First-principles data

GFN1-xTB (tight binding) predicts that trigonal titania [P3_121] (+1% strain applied along the [11-20] axis) has a volume of 17.1 Å^3/atom. Experiment gives unstrained TiO2 (P42/mnm) a volume of 10.41 Å³/atom (diffraction).
PBEsol predicts that cubic sodium iodide [Fm-3m] (under biaxial strain of +0.8% in the (110) plane) has a theoretical smallest direct gap of 3.546 eV. When unstrained NaI (Fm-3m) is measured, the band gap is 5.9 eV.
SCAN predicts that HfRhGe [P-62m] (-3% biaxial strain in the (0001) plane) has a near-Fermi-level density of states (DOS, window half-width ≈ 0.2 eV) of 0.462 states/eV per atom.
HSE06@PBE gives Ga5AlSb6 [Pm] a theoretical E_g of 0.84 eV.
rev-vdW-DF2 predicts that trigonal Ga3InTe4 [P3m1] (under biaxial strain of -1% in the (0001) plane) has a near-Fermi-level density of states (DOS, window half-width ≈ 0.2 eV) of 0.020 states/eV per atom.
PBE predicts that monoclinic Al4PAsSb2 [Pm] has a density of 3.666 g/cc, an average nearest-neighbour interatomic distance of 2.490 Å, a length of lattice vector a of 5.890 Å, a length of lattice vector b of 4.187 Å, a unit-cell edge length c of 8.401 Å and a conventional unit cell angle β of 90.02 deg.
PBE+D3(BJ) gives rhombohedral InSb3Se3Te3 [R3m] a density of 6.428 g/cc, an average nearest-neighbour interatomic distance of 2.909 Å, a length of lattice vector a of 4.157 Å, a unit-cell edge length c of 56.96 Å and an average distance from the In site to its 6 nearest neighbors of 2.977 Å.
PBE predicts that monoclinic Na2H2AsCl [Pm] (in the Na2H2PCl lattice) has an average nearest-neighbour interatomic distance of 2.161 Å and an average distance from the As site to its first coordination shell of 1.565 Å.
PBE predicts that tetragonal MnGe2 [I4/mcm] has a frequency of the lowest Γ-point optical mode (negative values denote imaginary frequencies) of 123.0 cm-1.
LDA gives rhombohedral TiMg2SiO6 [R3] an E_f of -3.10 eV atom⁻¹.
PBE+D3 gives rhombohedral zinc silicon nitride [R3m] a m_e* of 0.27 m₀.
rVV10 gives Pb4SSeTe2 [Pm] a volume of 33.3 Å^3/atom.
optB88-vdW gives HfSnSe4 [P-3m1] (+0.8% biaxial strain in the (0001) plane) (remark: doubtful: the gap is so narrow that the bands may be inverted) a m_e* of 0.39 m₀.
HSE06@PBE gives a 2D form of SnGeSb4S8 (remark: doubtful: the step to a band edge, which was taken from another method's bands, may not hold here) an E_vac − E_CBM of 5.80 eV.
PBEsol predicts that hexagonal V2SrBaO6 [P-6m2] (spin-restricted) (remark: doubtful: the cell may not be fully relaxed) has a length of lattice vector a of 5.664 Å, a unit-cell edge length c of 4.624 Å, a density of 5.466 g/cc and an average nearest-neighbour interatomic distance of 2.107 Å.
EAM (force field) gives tetragonal Ni2PtCoFe4 [P4/mmm] (remark: doubtful: it relaxed to a cell whose proportions differ from the given one's by over 8%) a Hill-averaged shear modulus G_H of 64.58 GPa, a Young's modulus (Voigt–Reuss–Hill average) of 173.7 GPa, a C11 of 317.0 GPa, a C12 of 71.64 GPa, a C13 of 171.4 GPa and a C33 of 218.8 GPa.
rSCAN predicts that trigonal AlY2InN4 [P3m1] (remark: doubtful: it includes the strain energy of another functional's geometry) has an E_f of -1.14 eV atom⁻¹.
PBE gives tetragonal TiZrSe4 [P-4m2] (remark: doubtful) a near-Fermi-level density of states (DOS, window half-width ≈ 0.2 eV) of 0.108 states/eV per atom.
GLLB-SC gives vacancy-ordered double perovskite Cs2TeCl6 [Fm-3m] (-1% uniaxial strain along [110]) a theoretical smallest direct gap of 4.265 eV.
optB88-vdW predicts that CdPbPCl [P3m1] has a near-Fermi-level density of states (DOS, window half-width ≈ 0.2 eV) of 0.251 states/eV per atom.
BLYP predicts that a 2D form of MoPtS4 has a theoretical E_g of 0.00 eV.
Stillinger-Weber (force field) gives trigonal ZnCdS2 [P3m1] (biaxially strained by -4.5% in the (0001) plane, cell otherwise fixed) a strain-induced change in total energy of 51.69 meV per atom and a mean in-plane stress σ_∥ (positive = tensile) of -8.641 GPa.
PBE gives monoclinic HfMgSi2O7 [C2] (+3% strain applied along the [010] axis) (remark: doubtful) a hole conductivity effective mass (directional harmonic mean) of 2.706 m₀.
PET-MAD-S 1.6+D3(BJ) (machine-learned potential) predicts that hexagonal AlBNSb [P-6m2] (in the AlBNAs lattice) (remark: doubtful: it relaxed to a cell whose proportions differ from the given one's by over 8%) has a C11 of 521.0 GPa, a C12 of 355.1 GPa, a C13 of 21.05 GPa, a C33 of 19.95 GPa and a C44 of -13.49 GPa.
MACE-MPA-0 (machine-learned potential) predicts that rock-salt lanthanum arsenide (under biaxial strain of -2% in the (001) plane) has a volume of 28.8 Å^3/atom. Experimentally, unstrained LaAs (Fm-3m) has a volume of 28.72 Å³/atom (diffraction).
LDA predicts that Ga5AlP6 [Pm] has a theoretical E_g of 1.48 eV.
PBE+D3(BJ) gives orthorhombic Al2GaB3N6 [Amm2] a volume of 10.0 Å^3/atom.
AM05 predicts that monoclinic GeSiO4 [P2] (remark: doubtful: it includes the strain energy of another functional's geometry) has an E_f of -2.03 eV atom⁻¹.
AM05 gives trigonal HgSiN2 [P3m1] (5 GPa) (remark: doubtful) a near-Fermi-level density of states (DOS, window half-width ≈ 0.2 eV) of 0.081 states/eV per atom.
PBEsol gives hcp osmium (biaxially strained by +3% in the (11-20) plane, cell otherwise fixed) (remark: without LO-TO splitting) a top zone-centre optical mode of 172 cm-1.
rigid-ion Morse (force field) predicts that monoclinic Ti3ZrO8 [Cm] (+1% strain applied along the [100] axis) has a strain-induced change in total energy of 0.393 meV per atom and a uniaxial stress σ (positive in tension) of 1.141 GPa.
WC gives cubic Cr2MoTi [Fm-3m] a near-Fermi-level density of states (DOS, window half-width ≈ 0.2 eV) of 1.008 states/eV per atom and a Fermi-surface average of v_F of 4.198 10⁵ m/s.